DFT results

DFT-r2SCAN run on Al3Au2PtZr2Hf in Amm2 finished: distance between the nearest gold and aluminum atoms = 2.61 Å, distance between the nearest platinum and aluminum atoms = 2.62 Å, distance between the nearest hafnium and platinum atoms = 2.76 Å, distance between the nearest zirconium and platinum atoms = 2.81 Å
DFT-r2SCAN run on Sc3S4 in C2/m finished: E_form = -2.2 eV atom⁻¹
r2SCAN+rVV10 run on barium trisulfide (BaS3) in P-42_1m finished: electron occupation of the 5p subshell per barium atom = 6.0, normalized first moment of the occupied Ba 5p projected density of states about the VBM = -12.40 eV, electron occupation of the 3p subshell per sulfur atom = 4.6, normalized first moment of the occupied S 3p projected density of states about the VBM = -3.10 eV
r2SCAN+U+rVV10 run on C6H10BaNiO11 in Cc finished: μ0M = 0.079 T
r2SCAN+rVV10 run on Bi4La5Sb in I4/m finished: density of states at the Fermi energy including spin-orbit interaction = 0.16 per eV per atom
DFT-r2SCAN run on RuAu2Zn5 in I4/mmm (remark: metallic, and in good metals electrons carry most of the heat) finished: B/G = 2.95, vl = 4.16 km s⁻¹, shear wave velocity = 2.01 km s⁻¹, average sound speed v_avg = 2.26 km s⁻¹, T_Debye = 275 K, glass limit of κ_lat = 0.76 W m⁻¹ K⁻¹
DFT-r2SCAN run on RuPuPbO6 in P-31c finished: size of the spin moment per plutonium atom with spin-orbit interaction included = 2.55 μB, size of the spin moment per ruthenium atom with spin-orbit interaction included = 1.44 μB, size of the spin moment per oxygen atom with spin-orbit interaction included = 0.15 μB
DFT-r2SCAN run on Y5O4F7 in C2 finished: V/N = 13 Å³/atom
r2SCAN+rVV10 run on Bi16Te3 in R-3m finished: calculated band gap = 0.0 eV
r2SCAN+rVV10 run on C10H9N3OS in P-1 finished: magnitude of CQ(S) = 34.7 MHz, position of the highest-frequency peak in the sulfur NQR spectrum = 18.9 MHz
r2SCAN+rVV10 run on Pt2TaSe3 in P2_1/m finished: interband imaginary permittivity ε″ at 3 eV = 12, interband imaginary permittivity ε″ at 5 eV = 7.8
r2SCAN+rVV10 run on K2BaSiTe4 in I-42m finished: splitting of the top two valence bands = 0.19 eV
r2SCAN+rVV10 shifted to the HSE06 gap run on GaInLi2Se4 in I-4 finished: direct absorption onset at α = 1 μm⁻¹ = 2.98 eV, calculated E_onset − Eg = 0.09 eV, direct absorption onset at α = 10 μm⁻¹ = 3.62 eV, direct contribution to the absorption coefficient at 589 nm = 0.00 per μm, theoretical maximum power conversion efficiency of a 0.5 μm thick solar cell from direct absorption = 5.0 %
DFT-r2SCAN run on Pu2EuH8 in Immm finished: calculated SOC-corrected band gap = 0.00 eV
r2SCAN+U shifted to the HSE06 gap run on Li2CrCO7P in P2_1 finished: direct absorption onset at α = 1 μm⁻¹ = 5.24 eV, calculated E_onset − Eg = 0.05 eV, direct absorption onset at α = 10 μm⁻¹ = 6.30 eV, direct contribution to the absorption coefficient at 589 nm = 0.00 per μm, theoretical maximum power conversion efficiency of a 0.5 μm thick solar cell from direct absorption = 0.0 %
DFT-r2SCAN run on Nb4Ni in Fmmm finished: bulk modulus B = 182 GPa
DFT-r2SCAN run on AlSnO4B in Pnma finished: Bader partial charge averaged over Al sites = 2.60 e, Bader partial charge averaged over Sn sites = 1.43 e, Bader partial charge averaged over B sites = 2.42 e, Bader partial charge averaged over O sites = -1.61 e
DFT-r2SCAN run on InPtAu2 in P4/mmm finished: Vzz(In) = 5.56 ×10²¹ V/m², asymmetry parameter of the electric field gradient at In = 0.00, magnitude of CQ(In) = 104 MHz, position of the highest-frequency peak in the indium NQR spectrum = 17.3 MHz
r2SCAN+rVV10 shifted to the HSE06 gap run on KPH2Cl8 in P-1 finished: n (λ = 589 nm, E at 23° to a) = 1.77, principal refractive index at 589 nm (10° from b) = 1.77, refractive index at 589 nm at 40° to the c axis = 1.84
DFT-r2SCAN run on Ca2PtAs2 in C2/m finished: bare intraband plasma frequency ħω_p = 2.28 eV, minimum unscreened plasma energy over polarizations = 1.68 eV, lowest plasmon excitation energy = 14.83 eV, solar absorptance of an opaque sample = 60 %, light transmittance τv of a 10 nm layer = 36 %, width of the photon-energy range with hyperbolic dispersion = 0.00 eV
DFT-r2SCAN run on Ta2Na2SeS3 in P3m1 finished: E_hull = 7 meV/atom, cohesive energy of the solid = 4.98 eV atom⁻¹, calculated density = 6.63 g/cm3, formation energy per atom including spin-orbit coupling = -1.290 eV atom⁻¹
DFT-r2SCAN run on PtMoV2 in P4/mmm finished: DOS(EF) = 0.89 per eV per atom
DFT-r2SCAN run on Ga2CaGeO6 in C2/c finished: distance between the nearest germanium and oxygen atoms = 1.74 Å, distance between the nearest gallium and oxygen atoms = 1.86 Å, distance between the nearest calcium and oxygen atoms = 2.36 Å
r2SCAN+rVV10 run on C14H19NO in P2_1 finished: ⟨V_Bader⟩(C) = 8.9 Å3, ⟨V_Bader⟩(H) = 6.7 Å3, ⟨V_Bader⟩(O) = 18.3 Å3, ⟨V_Bader⟩(N) = 15.4 Å3
DFT-HSE06 run on In4P6N12S in Cm finished: calculated band gap = 1.5 eV
DFT-r2SCAN run on InPt4Rh4 in I4/mmm finished: intraband plasma frequency = 5.08 eV, rms electron group velocity at EF = 3.42 ×10⁵ m/s, ρλ = 7.31 ×10⁻¹⁶ Ω m², ωp,min = 4.99 eV, ωp,max = 5.25 eV, resistivity × MFP along the best axis = 7.14 ×10⁻¹⁶ Ω m²
r2SCAN+U run on MoW2TlO8 in P-3m1 finished: electron effective mass mn* (density of states) = 2.3 m_0, NC (300 K) = 8.7e+19 cm⁻³, ΔE to next CB (same spin) = 0.15 eV, hole effective mass = 3.1 m_0, hole density-of-states effective mass = 7.7 m_0, effective DOS Nv (T = 300 K) = 5.4e+20 cm⁻³
DFT-r2SCAN run on Li4CaB10O20H4 in Pnc2 finished: effective electron mass in the c direction = 0.77 m_0, electron effective mass along a = 0.80 m_0, electron mass parallel to the b-axis = 0.93 m_0
r2SCAN+rVV10 run on tetraindium triselenide (In4Se3) in Pnnm finished: B/G = 1.85, vl = 3.13 km s⁻¹, shear wave velocity = 1.75 km s⁻¹, average sound speed v_avg = 1.95 km s⁻¹, T_Debye = 192 K, glass limit of κ_lat = 0.40 W m⁻¹ K⁻¹ [measured: longitudinal speed of sound 3.15 km/s (polycrystal, ultrasonic measurement), transverse speed of sound 1.81 km/s (polycrystal, ultrasonic measurement), mean speed of sound 2.01 km/s (ultrasonic pulse-echo), Debye temperature 198 K (from elastic constants, ultrasonic pulse-echo)]
DFT-r2SCAN run on Pd9Nb2Mg in P4/mmm finished: V/N = 15 Å³/atom
DFT-r2SCAN run on PdRh3 in P4/mmm finished: real part ε1 of the complex permittivity for 633 nm light = -34, imaginary part of the dielectric constant at a wavelength of 633 nm = 28
r2SCAN+rVV10 run on ZnCsSbSe3 in P2_1/m finished: E_form = -0.8 eV atom⁻¹